Calculations on a free-standing 2D crystal of triclinic ScSe2 (space group P-1) (3 layers) with rVV10 yield a directionally averaged hole effective mass (harmonic mean) of 1.068 mₑ. Calculations on trigonal Mg2PbS3 (space group P-3m1) with WC yield a directionally averaged hole effective mass (harmonic mean) of 0.409 mₑ. Calculations on ScIn2N3 (space group P-3m1) with DFT (LDA) yield a directionally averaged hole effective mass (harmonic mean) of 0.419 mₑ. Calculations on monoclinic Sr2CaV2O8 (space group Cm) with DFT-r2SCAN (remark: doubtful: two programs disagree under PBEsol) yield a directionally averaged hole effective mass (harmonic mean) of 2.552 mₑ. With DFT-HSE06, we obtain for Hg2GeTe4 (space group Fmm2) a directionally averaged hole effective mass (harmonic mean) of 0.205 mₑ. Measurements on Hg2GeTe4 (I-4) find a hole mass of 0.21 m_e (polycrystal, 323 K, density-of-states mass from Seebeck and Hall data). With DFT-PBEsol, we obtain for orthorhombic K2Ag2ZrTe4 (space group C222) a directionally averaged hole effective mass (harmonic mean) of 0.569 mₑ, a shear modulus (VRH average) of 9.24 GPa, a Young's modulus (Voigt–Reuss–Hill average) of 24.46 GPa, an isotropic Poisson ratio (VRH) of 0.323, a longitudinal sound speed in the polycrystalline material of 2.626 km/s and an isotropic aggregate VS of 1.341 km/s. With TASK, we obtain for a free-standing 2D crystal of rhombohedral ZrSe2 (space group R-3m) (2 layers) a directionally averaged hole effective mass (harmonic mean) of 0.228 mₑ. Calculations on a sheet of Tl2O2ClBr (space group Pmm2) (2 layers) with rVV10 (remark: doubtful) yield a directionally averaged hole effective mass (harmonic mean) of 1.790 mₑ. With DFT-r2SCAN, we obtain for rhombohedral LiBaSr3B3N6 (space group R-3m) a directionally averaged hole effective mass (harmonic mean) of 0.790 mₑ. With revTPSS, we obtain for trigonal SrSn2Te3 (space group P-3m1) a directionally averaged hole effective mass (harmonic mean) of 0.202 mₑ. Calculations on orthorhombic Be3ZnTe2S2 (space group Cmm2) with DFT-HSE06 yield a directionally averaged hole effective mass (harmonic mean) of 0.332 mₑ, a maximum phonon frequency at Γ (simulation cell) of 574.8 cm⁻¹ and a mixing energy relative to Be3ZnTe4 and Be3ZnS4 in the P-43m structure of 94.17 meV per atom. With DFT-PBEsol, we obtain for rhombohedral Cs3Rb2CuBiSb (space group R3m) a directionally averaged hole effective mass (harmonic mean) of 0.970 mₑ, a shear modulus (VRH average) of 6.46 GPa, a Young's modulus (Voigt–Reuss–Hill average) of 16.82 GPa, a maximum phonon frequency at Γ (simulation cell) of 224.5 cm⁻¹, a mixing energy relative to Cs3Rb2CuSb2 and Cs3Rb2CuBi2 in the R-3m structure of 0.463 meV per atom and an isotropic Poisson ratio (VRH) of 0.303.